Simulation summary

* MnBaO₃ (P3̄m1, #164): DFT-PBEsol (remark: not the ground state) largest atomic spin magnetic moment 2.588 μ_B [experiment: MnBaO3 (P63/mmc): ordered moment 1.31 μB (for Mn, 1.7 K, neutron powder diffraction)]
* Al2PSb (I-42d), -1.6% uniaxial strain along [100]: DFT-PBEsol hole effective mass (harmonic mean over directions) 0.279 m0, strain-induced change in total energy 1.299 meV per atom, uniaxial stress (+ tensile, − compressive) -1.024 GPa